First-principles data

Sb2O2ClF (Pc) / r²SCAN+rVV10 / energy of formation -1.62 eV/atom
Al2CS (P-3m1) / HSE06+D3 / net moment 0.00 μB/atom
Sn3TeSe2 (P21/c) / r²SCAN+rVV10 / energy of formation -0.40 eV/atom
In3Se2 (R-3m) / phonons alone in r²SCAN, at 300 K / mean free path of electrons at 300 K in r2SCAN, with any correction for spin-orbit coupling 7.3 nm / phonon-limited resistivity at 300 K in r2SCAN, with any correction for spin-orbit coupling 42.52 μΩ cm
Sb2SeS2 (Pnma) / r²SCAN+rVV10 / calculated band gap 1.46 eV; vs observed: Sb2SeS2 (alloy, Pnma): band gap 1.42 eV (film, optical transmission)
Ru2TiGe (ruthenium titanium germanide) (Fm-3m), temperature: 300 / Boltzmann equation in r²SCAN+rVV10 / mean width of the phonons, as a share of their frequency, at 300 K by the Boltzmann equation in r2SCAN 0.27 % / share of the lattice thermal conductivity that is tunnelling between modes at 300 K by the Boltzmann equation in r2SCAN 0.47 %
Cs4Na4Sb (cesium sodium antimonide) (I4/m) / r2SCAN / volume 65.6 Å³/atom
iseite (Mn2Mo3O8) / r²SCAN+U / largest atomic moment 4.17 μB / magnetisation 0.00 T / lead of parallel spins over the best other order -12 meV per magnetic atom; vs observed: ordered moment 4.2 μB (for Mn, with the two Mn sites' moments constrained to be equal, at 2 K, by neutron diffraction, on a powder)